At the DFT (PBEsol) level, MoNbCu3Al3 (P4mm) shows an elastic constant C33 of 209.2 GPa, an elastic constant C44 of 86.94 GPa, a Poisson's ratio (Hill average) of 0.310, a longitudinal speed of sound in a polycrystal of 5.953 km/s, a transverse speed of sound in a polycrystal of 3.122 km/s and an elastic Debye temperature of 430.5 K. According to PET-OMat-S (machine-learned potential), Ta2CrMn2Fe (C2/m) (remark: without LO-TO splitting) has a top optical phonon of 333 cm⁻¹. At the HSE06 hybrid DFT level, TiMo2Si2C5 (R3m) shows a theoretical band gap of 0.0 eV. According to B3LYP, ordered In0.4Al0.6P0.6Sb0.4 (R3m) has a theoretical band gap of 0.8 eV. At the r2SCAN meta-GGA level, V2Rh3 (Immm) (at 4 GPa) shows a lattice constant a of 2.713 Å, a lattice constant b of 3.545 Å, a lattice constant c of 13.86 Å, a density of 10.23 g/cm³, a mean distance to the nearest neighbour of 2.569 Å and a shortest distance from V to its first shell of neighbours of 2.545 Å. Measurements on TiCu4 (Pnma) find a formation enthalpy of -27.65 kJ/mol (calorimetry). According to DFT-LDA, beta′-TiCu4 (remark: doubtful: it includes the strain energy of another functional's geometry) has an energy of formation of -0.1 eV per atom. According to vdW-DF-cx, TiCu2Ge (P4/mmm) has a volume of 13 Å³ per atom. At the HSE06 hybrid DFT level, ScBiSbInO6 (R3) (at 8 GPa) shows a theoretical smallest direct gap of 3.870 eV. At the r2SCAN meta-GGA level, Mg2GeZn2O5 (R3m) shows a hole mass (harmonic mean over directions) of 2.914 m_e. When unstrained CaSe (NaCl structure, Fm-3m) is measured, the band gap is 3.85 eV (2 K, indirect, X-Gamma). According to optB88-vdW, rock-salt CaSe (Fm-3m) (+0.5% uniaxial strain along [111]) has a theoretical band gap of 2.3 eV. At the HSE06 hybrid DFT level, ZrTaMo2 (Fm-3m) shows a density of states within about 0.2 eV of the Fermi level of 0.917 states/eV per atom and a mean Fermi velocity of 6.635 10⁵ m/s. At the DFT (PBEsol) level, SrSc2HfO6 (R3) shows a bulk modulus of 153 GPa. At the rVV10 level, MgBePb2As4 (I-4) shows a theoretical band gap of 0.0 eV. According to r2SCAN meta-GGA, Mg3CdZn4Te8 (P3m1) has a density of 4.866 g/cm³, a mean distance to the nearest neighbour of 2.695 Å, a lattice constant a of 4.444 Å, a lattice constant c of 29.29 Å and a mean distance from the Te site to its 4 nearest neighbours of 2.731 Å. At the WC level, Cs2ZrBr5Cl (Cm) (remark: doubtful: it includes the strain energy of another functional's geometry) shows an energy of formation of -1.9 eV per atom. According to PBEsol+DMFT, CsCuF5 (C2/m) (on the lattice of CsAgF5) has a largest lasting moment of a d shell in the paramagnet of 0.205 μB, a largest instantaneous moment of a d shell of 1.118 μB and a mass enhancement of the quasiparticles of 1.649.